Calculated properties

At the r²SCAN level, MnGaAl2 in I4/mmm shows a volume of 14.6 Å^3/atom.
At the r2SCAN+rVV10 level, KPdP in P21/c shows a volume of 23.7 Å^3/atom.
According to r²SCAN, Eu2Cu(SO4)2(OH)4 in P21/c has a volume of 11.1 Å^3/atom. When it is measured, the volume is 10.97 Å³/atom (293 K, diffraction).
According to r2SCAN+rVV10, BaHoCuTe3 in Cmcm has a volume of 30.6 Å^3/atom.
At the r²SCAN level, La2IrGa3 in Cm shows a volume of 22.5 Å^3/atom.
According to r²SCAN, MoRu3Al2 in P4/mmm has a volume of 13.8 Å^3/atom.
According to r²SCAN, Y2MnGaC in P4/mmm has a volume of 19.1 Å^3/atom.
According to r²SCAN, V2Ni5Ru in Pbam has a volume of 11.3 Å^3/atom.
According to r²SCAN, CaAuSi in Imm2 has a volume of 20.0 Å^3/atom.
According to r²SCAN, Y2CoNi in Amm2 has a volume of 20.7 Å^3/atom.
According to r2SCAN+rVV10, KCdCl2F in P21/m has a volume of 23.0 Å^3/atom.
According to r²SCAN, La2MgPd3Si4 in P-4m2 has a volume of 19.0 Å^3/atom.
At the r²SCAN level, ScTi3Sn2C2 in P3m1 shows a volume of 15.6 Å^3/atom.
At the r²SCAN level, Zr5Ti4Ir4 in I4/m shows a volume of 18.8 Å^3/atom.
According to r²SCAN, Mn6CN in R-3 has a volume of 11.9 Å^3/atom.
At the r²SCAN level, Y3Cu4Al7 in C2/m shows a volume of 17.6 Å^3/atom.